Computed values

AgBe2GaTe4 (No. 121)
functional: HSE06+D3
computed band-gap energy: 1.66 eV

SrGa2P2 (R-3m)
functional: G0W0 with spin-orbit coupling
computed band-gap energy: 0.71 eV

MgZnS2 (Pna21)
functional: DD-r2SCANH with spin-orbit coupling
computed band-gap energy: 4.92 eV

Sr2CdAs2 (No. 36)
functional: r2SCAN
computed band-gap energy: 0.96 eV

CaLaMnNbO6 (No. 4)
functional: HSE06
computed band-gap energy: 3.40 eV

Ag3PSe4 (Pmn21)
functional: DD-r2SCANH with spin-orbit coupling
computed band-gap energy: 1.54 eV

Sr3B2S6 (C2/c)
functional: HSE06
computed band-gap energy: 3.30 eV

ilmenite-type TiSnO3
functional: HSE06+D3
computed band-gap energy: 1.72 eV
experimental value: band gap = 1.82 eV (powder, diffuse reflectance)

RhSbAs (P21/c)
functional: G0W0 with spin-orbit coupling
computed band-gap energy: 0.74 eV
experimental value: band gap = 0.4 eV (ceramic, 300 to 500 K, approximate thermal gap, sintered sample, resistivity vs temperature)

γ-Y2Si2O7
functional: G0W0 with spin-orbit coupling
computed band-gap energy: 7.77 eV

ferroelectric SrBi2Ta2O9
functional: HSE06
computed band-gap energy: 3.78 eV
experimental value: band gap = 3.94 eV (photoconductivity)

Ga4GeSb2Te (No. 121)
functional: DD-r2SCANH with spin-orbit coupling
computed band-gap energy: 0.66 eV

CuAu-ordered CuInS2
functional: HSE06
computed band-gap energy: 1.20 eV
experimental value: CuInS2 (I-42d): band gap = 1.57 eV

AgMg2InSe4 (No. 31)
functional: HSE06
computed band-gap energy: 2.26 eV

Gd3InO6 (R-3)
functional: HSE06
computed band-gap energy: 5.03 eV

ScIn2Cl5 (No. 62)
functional: HSE06
computed band-gap energy: 3.78 eV